DFT results

crystal, space group, case, method, result, experiment
ZrTiN, "Pmn2_1, #31", "C-on-N substitution (C_{N}), on 1 of 8 sublattice sites", r²SCAN, lattice constant a 3.186 Å; lattice constant b 5.219 Å; lattice constant c 5.178 Å; mean distance from the doped site to its 6 nearest neighbours 2.211 Å; change in volume per atom 0.733 %, -
β-iron disilicide, -, "W-on-Fe substitution (W_{Fe}) (site 1 of 2), doped with 12.5% tungsten", HSE, lattice constant a 9.797 Å; lattice constant b 7.773 Å; lattice constant c 7.862 Å; mean distance from the doped site to its 8 nearest neighbours 2.480 Å; change in volume per atom 3.539 %, -
Al2AsSb, "Cm, #8", -, GGA-PBEsol, lattice constant a 7.732 Å; lattice constant b 25.64 Å; lattice constant c 3.797 Å, -
HfZr3Al2C2, "P3m1, #156", "F-on-C substitution (F_{C}) (next to 6 Zr), on 1 of 8 sublattice sites", r²SCAN, lattice constant a 3.297 Å; lattice constant c 14.50 Å; mean distance from the doped site to its 6 nearest neighbours 2.397 Å; change in volume per atom -0.691 %, -
KGdTe2, "R-3m, #166", -, GGA-PBEsol, lattice constant a 4.462 Å; lattice constant c 24.27 Å, "a = 4.497, c = 24.433 Å (diffraction)"
geikielite (magnesium titanium trioxide), -, "Mn-on-Ti substitution (Mn_{Ti}), on 1 of 14 sublattice sites", r²SCAN, lattice constant a 5.045 Å; lattice constant c 13.86 Å; mean distance from the doped site to its 6 nearest neighbours 1.921 Å; change in volume per atom -0.452 %, -
scandium sesquitelluride, "R-3, #148", -, HSE, lattice constant a 7.170 Å; lattice constant c 20.48 Å; density 5.164 g/cm³; mean distance to the nearest neighbour 2.906 Å; shortest distance between two atoms 2.904 Å, Sc2Te3 (phase not stated): density = 5.29 g/cm³
Tl3TeO3F3, "R3, #146", "Zn-on-Tl substitution (Zn_{Tl}) (next to 3 F and 3 O), on 1 of 9 sublattice sites", r²SCAN, lattice constant a 6.104 Å; lattice constant c 17.07 Å; mean distance from the doped site to its 6 nearest neighbours 2.671 Å; change in volume per atom -3.989 %, -
AgCd2InSe4, I-42m, "Zr substituting for In, 1 in 4", r²SCAN, lattice constant a 6.143 Å; lattice constant c 12.15 Å; mean distance from the doped site to its 4 nearest neighbours 2.581 Å; change in volume per atom 0.696 %, -
wurtzite indium mononitride, "P6_3mc, #186", "Mn-on-In substitution (Mn_{In}), on 1 of 18 sublattice sites", r²SCAN, lattice constant a 3.526 Å; lattice constant c 5.710 Å; mean distance from the doped site to its 4 nearest neighbours 1.998 Å; change in volume per atom -1.388 %, -
InGa7As3Sb5, "Pm, #6", "S-on-Sb substitution (S_{Sb}) (site 5 of 5), on 1 of 10 sublattice sites", r²SCAN, lattice constant a 6.968 Å; lattice constant b 4.248 Å; lattice constant c 14.56 Å; mean distance from the doped site to its 4 nearest neighbours 2.559 Å; change in volume per atom -1.037 %, -
Hf2PdSi2, "C2/m, #12", "As-on-Si substitution (As_{Si}) (next to 5 Hf, 3 Pd and 1 Si), on 1 of 12 sublattice sites", r²SCAN, lattice constant a 10.22 Å; lattice constant b 3.910 Å; lattice constant c 9.449 Å; mean distance from the doped site to its 9 nearest neighbours 2.675 Å; change in volume per atom 0.513 %, -
Sc3Co2Pd, "P4/mmm, #123", "Al-on-Co substitution (Al_{Co}), on 1 of 8 sublattice sites", r²SCAN, lattice constant a 3.215 Å; lattice constant c 9.675 Å; mean distance from the doped site to its 8 nearest neighbours 2.817 Å; change in volume per atom 2.054 %, -
NbO, Pm-3m, "Zn substituting for Nb, 1 in 12", r²SCAN, lattice constant a 4.214 Å; mean distance from the doped site to its 4 nearest neighbours 2.187 Å; change in volume per atom -0.243 %, -
H2MnOCl2, "Pnma, #62", "N-on-O substitution (N_{O}), on 1 of 8 sublattice sites", r²SCAN, lattice constant a 9.000 Å; lattice constant b 3.667 Å; lattice constant c 11.56 Å; mean distance from the doped site to its 2 nearest neighbours 1.022 Å; change in volume per atom -0.496 %, -
MoCoGa, "F-43m, #216", "Re-on-Mo substitution (Re_{Mo}), on 1 of 8 sublattice sites", r²SCAN, lattice constant a 5.577 Å; mean distance from the doped site to its 4 nearest neighbours 2.391 Å; change in volume per atom -0.236 %, -